Calculated properties

ordered CdS0.5Se0.5 in P-4m2 | PBEsol (remark: without LO-TO splitting) | highest optical phonon frequency at Γ: 252 cm⁻¹
Au4Cu2Pd3In3 intermetallic in P3m1 | MACE-MPA-0 (machine-learned potential) (remark: without LO-TO splitting) | highest optical phonon frequency at Γ: 279 cm⁻¹
ordered Hg0.5Cd0.5S0.5Te0.5 in P3m1 | Stillinger-Weber (force field) (remark: without LO-TO splitting) | highest optical phonon frequency at Γ: 328 cm⁻¹
cubic SrTiO3 in Pm-3m, at 12 GPa | r²SCAN (remark: without LO-TO splitting) | highest optical phonon frequency at Γ: 614 cm⁻¹; vs observed: SrTiO3 (cubic perovskite, Pm-3m) at ambient pressure: highest zone-centre phonon 546 cm⁻¹ (earlier experimental reports)
magnesium tin arsenide (MgSnAs2) in P3m1 | PBE (remark: without LO-TO splitting) | highest optical phonon frequency at Γ: 309 cm⁻¹
InBN2 in P3m1 | PET-OMAD-S (machine-learned potential) (remark: without LO-TO splitting) | highest optical phonon frequency at Γ: 1132 cm⁻¹
TiO2-II in Pbcn, +1% uniaxial strain along [001] | PBEsol (remark: without LO-TO splitting) | highest optical phonon frequency at Γ: 804 cm⁻¹; vs observed: unstrained TiO2 (rutile, P42/mnm): highest zone-centre phonon 826 cm⁻¹ (Raman)
Cs2SnI6 in Fm-3m | PBE (remark: without LO-TO splitting) | highest optical phonon frequency at Γ: 150 cm⁻¹
SnHgSeTe in R3m | optB88-vdW (remark: without LO-TO splitting) | highest optical phonon frequency at Γ: 113 cm⁻¹
Li2AgAl intermetallic in Fm-3m | PBEsol (remark: without LO-TO splitting) | highest optical phonon frequency at Γ: 409 cm⁻¹
Li2NbBiO6 in R3 | SevenNet-0 (machine-learned potential) (remark: without LO-TO splitting) | highest optical phonon frequency at Γ: 681 cm⁻¹
hafnium titanium ruthenium nitride (Hf2TiRuN4) in Pmmm | PET-OMat-S (machine-learned potential) (remark: without LO-TO splitting) | highest optical phonon frequency at Γ: 623 cm⁻¹
NaTlSb2Se4 in C2/m | PET-OMAD-S (machine-learned potential) (remark: without LO-TO splitting) | highest optical phonon frequency at Γ: 180 cm⁻¹
ordered W0.5Mo0.5SSe in P3m1, +2% biaxial strain in the (0001) plane | GFN1-xTB (tight binding) (remark: without LO-TO splitting) | highest optical phonon frequency at Γ: 409 cm⁻¹
ordered GaTe0.5Se0.5 in R3m | PBE+D3(BJ) (remark: without LO-TO splitting) | highest optical phonon frequency at Γ: 292 cm⁻¹
molybdenum carbide (MoC) in F-43m, on the lattice of TaC | PBEsol (remark: without LO-TO splitting) | highest optical phonon frequency at Γ: 481 cm⁻¹